Simulation summary

DFT-PBEsol gives TiSi [Cmmm, orthorhombic] ((010)-plane biaxial strain: +4.5%, cell clamped out of plane) a DOS near E_F (about ±0.2 eV) of 0.569 states/eV per atom, a strain energy of 53.65 meV atom⁻¹ and a mean in-plane stress (negative in compression) of 12.79 GPa.
DFT-PBE predicts that WC-type NbN [P-6m2, hexagonal] has a DOS near E_F (about ±0.2 eV) of 0.112 states/eV per atom.
DFT-PBEsol gives Sc2TaNbSe6 [R3, rhombohedral] ((0001)-plane biaxial strain: +3%, cell clamped out of plane) a DOS near E_F (about ±0.2 eV) of 0.583 states/eV per atom.
BLYP gives Ca2BiTaO6 [P4/mmm, tetragonal] a DOS near E_F (about ±0.2 eV) of 0.084 states/eV per atom.
DFT-r2SCAN predicts that Ge2HfNbO6 [I4mm, tetragonal] (at 6 GPa) has a DOS near E_F (about ±0.2 eV) of 0.266 states/eV per atom.
DFT-PBEsol gives Ag3NiAl4 [R3, rhombohedral] (fixed Pt3NiAl4 cell) a DOS near E_F (about ±0.2 eV) of 0.222 states/eV per atom.
DFT (LDA) gives CoGe [Pm-3m, cubic] (fixed RuGe cell) (remark: doubtful) a DOS near E_F (about ±0.2 eV) of 0.788 states/eV per atom and a spin polarisation near the Fermi level of -35.82 %.
DFT-r2SCAN predicts that CdAg [Pm-3m] has a DOS near E_F (about ±0.2 eV) of 0.245 states/eV per atom, a Fermi velocity averaged over the Fermi surface of 15.11 10⁵ m/s, a VRH shear modulus G of 20.89 GPa, a Hill-averaged Young's modulus of 58.15 GPa, an elastic tensor component C11 of 94.16 GPa and an elastic tensor component C12 of 86.92 GPa.
WC predicts that Co5Cu [P-62m, hexagonal] (ε_[1-100] = +1.2%, uniaxial) has a DOS near E_F (about ±0.2 eV) of 0.740 states/eV per atom, a spin polarisation near the Fermi level of -57.83 % and a largest atomic spin magnetic moment of 1.646 μ_B.
WC predicts that Ti2CoAl3 [P4mm, tetragonal] (at 2.5 GPa) has a DOS near E_F (about ±0.2 eV) of 0.798 states/eV per atom.
vdW-DF-cx predicts that 4H-Au [P6_3/mmc, hexagonal] (remark: doubtful: the k-mesh, or the interpolation on it, may be too coarse) has a DOS near E_F (about ±0.2 eV) of 0.294 states/eV per atom.
DFT-r2SCAN gives Ru2NiSi6 [Immm, orthorhombic] (fixed Co2NiSi6 cell) a DOS near E_F (about ±0.2 eV) of 0.270 states/eV per atom.
r²SCAN+rVV10 predicts that HgPbO3 [Cmcm] (remark: doubtful) has a DOS near E_F (about ±0.2 eV) of 0.064 states/eV per atom.
DFT-r2SCAN gives CdSbSnBr [Pmmn, orthorhombic] (ε_[010] = -0.75%, uniaxial) a DOS near E_F (about ±0.2 eV) of 0.243 states/eV per atom.
DFT-PBEsol predicts that Ni6In2BiSb [Pmm2, orthorhombic] (-0.5% equibiaxial strain in (100)) has a DOS near E_F (about ±0.2 eV) of 0.574 states/eV per atom, a strain energy of 0.461 meV atom⁻¹ and a mean in-plane stress (negative in compression) of -1.013 GPa.
DFT-PBEsol gives Ni3Fe [R-3m, rhombohedral] (+3% equibiaxial strain in (0001)) a DOS near E_F (about ±0.2 eV) of 1.270 states/eV per atom, a Fermi velocity averaged over the Fermi surface of 2.535 10⁵ m/s, a spin polarisation near the Fermi level of -71.58 %, a largest atomic spin magnetic moment of 2.547 μ_B, a strain energy of 23.32 meV atom⁻¹ and a mean in-plane stress (negative in compression) of 11.07 GPa. Experiment gives unstrained Ni3Fe (Pm-3m) an ordered moment of 2.97 μB (for Fe, neutron diffraction).